When InAl<sub>2</sub>Sb<sub>3</sub> in Imm2 is calculated with PBE0@PBE, the theoretical minimum direct band gap is 2.008 eV. We ran DD-r2SCANH on wurtzite CdS (uniaxial ε_[1-100] = +1%, ε<sub>⊥</sub> = 0) and found that its theoretical minimum direct band gap is 2.508 eV. In experiments on unstrained CdS (wurtzite, P63mc), the band gap is 2.42 eV (at Γ). When WSTe in Cm is calculated with HSEsol, the theoretical minimum direct band gap is 1.063 eV. We ran B1WC on H3CdSBr3 in P1 and found that its theoretical minimum direct band gap is 3.478 eV. When Mg2Zn2SeTe3 in P3m1 is calculated with PBE0, the theoretical minimum direct band gap is 3.046 eV. When Ba2InO3F in P4/nmm is calculated with LAK, the theoretical minimum direct band gap is 3.742 eV. When C<sub>14</sub>H<sub>8</sub>ClNO<sub>2</sub> in P2<sub>1</sub>2<sub>1</sub>2<sub>1</sub> (at p = 1.5 GPa) is calculated with SCAN+rVV10 (remark: doubtful: the cell isn't fully relaxed), the theoretical minimum direct band gap is 1.914 eV. When Ba2CdF6 in I4/mmm (on the lattice of Ba2CoF6) is calculated with hybrid DFT (HSE06), the theoretical minimum direct band gap is 7.458 eV. We ran DFT (r2SCAN) on Al<sub>6</sub>P<sub>3</sub>AsSb<sub>2</sub> in P3m1 (at the lattice parameters of Ga<sub>6</sub>P<sub>3</sub>AsSb<sub>2</sub>) and found that its theoretical minimum direct band gap is 0.998 eV. We ran revPBE0 on alpha-V<sub>2</sub>O<sub>5</sub> in Pmmn and found that its theoretical minimum direct band gap is 4.351 eV. Experimentally, it has a smallest direct gap of 2.3 eV (powder, diffuse reflectance). We ran HSE06+D3(BJ) on H<sub>5</sub>NCl<sub>2</sub> in Imm2 and found that its theoretical minimum direct band gap is 6.897 eV. When SbH<sub>3</sub> in Ama2 is calculated with DD-RSH-CAM, the theoretical minimum direct band gap is 5.031 eV. We ran r2SCAN+rVV10 on C<sub>2</sub>H<sub>4</sub>N<sub>4</sub> in P2<sub>1</sub>/c (at p = 1.5 GPa) and found that its theoretical minimum direct band gap is 5.180 eV. We ran BLYP on AuCuS in Cmcm (at the lattice parameters of AgCuS) (remark: doubtful: the gap is so narrow that the bands may be crossed or inverted) and found that its theoretical minimum direct band gap is 0.543 eV. When Ga3Se2S in P3m1 (-0.75% biaxial strain in the (0001) plane) is calculated with DD-RSH-CAM, the theoretical minimum direct band gap is 2.413 eV. When Ga7AlTe3Se5 in P3m1 (-1.5% biaxial strain in the (0001) plane) is calculated with rev-vdW-DF2, the theoretical minimum direct band gap is 0.625 eV. We ran DFT (PBEsol) on Mg<sub>14</sub>Si<sub>5</sub>O<sub>24</sub> in Pbam (under biaxial strain of +2% in the (001) plane, other dimensions fixed) and found that its theoretical minimum direct band gap is 4.449 eV. When C<sub>5</sub>H<sub>6</sub>IN<sub>3</sub>O<sub>2</sub> in P2<sub>1</sub>2<sub>1</sub>2<sub>1</sub> (at p = 2 GPa) is calculated with r2SCAN+D3(BJ), the theoretical minimum direct band gap is 1.711 eV. Experimentally, C5H6IN3O2 (P212121) at ambient pressure has an optical gap of 2.53 eV (UV-Vis transmission cutoff). When BAl<sub>3</sub>P<sub>3</sub>As in P3m1 is calculated with DFT (PBEsol), the theoretical minimum direct band gap is 0.366 eV. When LaHI<sub>2</sub> in R3m is calculated with RS-DDH, the theoretical minimum direct band gap is 4.250 eV. When InAlP<sub>2</sub> in P-4m2 (+2% uniaxial deformation along [001]) is calculated with HSE06@PBE, the theoretical minimum direct band gap is 2.452 eV. In the lab, Al0.5In0.5P (alloy, F-43m) shows a smallest direct gap of 2.61 eV (film, 6e+17 carriers per cm³, p-type cladding layer in laser structure, photoreflectance). When SrIn<sub>2</sub>SnO<sub>6</sub> in R-3 (under biaxial strain of +1% in the (0001) plane, other dimensions fixed) is calculated with DFT (LDA), the theoretical minimum direct band gap is 2.252 eV. We ran DFT (r2SCAN) on Pb<sub>3</sub>GeS<sub>3</sub>Se in R3m and found that its theoretical minimum direct band gap is 0.601 eV. We ran hybrid DFT (HSE06) on In<sub>2</sub>ZrI<sub>6</sub> in R-3 and found that its theoretical minimum direct band gap is 2.058 eV.